| compound | symmetry | system | method | volume per atom [Å^3/atom] | experimental value |
|---|---|---|---|---|---|
| Ni$_4$MnO$_5$ | P6$_3$/mmc, #194 | - | r2SCAN+U | 9.5 | - |
| WICl | P1, #1 | spin polarization neglected | r2SCAN+rVV10 | 27.5 | - |
| LuRh$_4$Zn$_3$ | Cmmm, #65 | - | r²SCAN | 14.5 | - |
| CsAlTiO$_4$ | F-43m, #216 | - | r2SCANh | 19.6 | - |
| BaGdMo$_2$O$_6$ | P2$_1$, #4 | - | r2SCAN+U | 13.2 | - |
| ZrAs | P6$_3$/mmc, #194 | - | GGA-PBE | 21.0 | - |
| cubic Pb2ScNbO6 | Fm-3m | - | r2SCANh | 13.3 | - |
| Rb$_2$InGaF$_6$ | Fm-3m, #225 | - | r²SCAN | 17.9 | - |
| WO$_2$I$_2$ | Imm2, #44 | - | r2SCAN+rVV10 | 24.5 | - |
| NaSrAu$_2$ | Cmcm, #63 | spin polarization neglected | GGA-PBE | 27.2 | - |
| LiFeSiO4 | Pc | - | GGA-PBE | 12.6 | - |
| YW$_2$B$_2$ | C2/c, #15 | - | GGA-PBE | 15.2 | - |
| Li$_3$Ni$_2$Mn$_3$O$_8$ | R-3m, #166 | - | r2SCAN+rVV10 | 8.9 | - |
| Li$_2$ReO$_3$ | R-3c, #167 | - | r2SCAN+rVV10 | 8.7 | Li2ReO3 (R3c): volume 8.79 Å³/atom (diffraction) |
| PdSnBi | F-43m, #216 | - | r²SCAN | 24.7 | - |
| LiBO2 | Pmc21 | - | HSE06 | 7.1 | LiBO2 (P21/c): volume 9.26 Å³/atom (diffraction) |
| FeNbMoO$_7$ | R3, #146 | - | r²SCAN | 19.6 | - |
| Li$_3$Cr$_2$O$_5$ | C2, #5 | - | r²SCAN | 8.4 | - |
| MgNb$_2$Co$_3$Sb$_3$ | Cc, #9 | - | GGA-PBE | 17.8 | - |
| Fe$_3$AlO$_6$ | Pc, #7 | - | r²SCAN | 10.2 | - |
| NiPdF$_4$ | P2$_1$/c, #14 | - | r²SCAN | 11.3 | - |
| Mg$_{12}$Mn$_2$GeO$_{16}$ | I4/mmm, #139 | - | r2SCAN+U | 9.8 | - |
| CsRbKSb | F-43m, #216 | - | r2SCAN+rVV10 | 40.9 | - |
| NaH$_2$PO$_4$·H$_2$O | Pna2$_1$, #33 | - | r²SCAN | 9.9 | - |